Benchmark for K3LuSi2O7 (P63/mmc)

Volume
- calculated, DFT (r2SCAN): 15.25 Å³/atom
- lab: 15.09 Å³/atom (diffraction)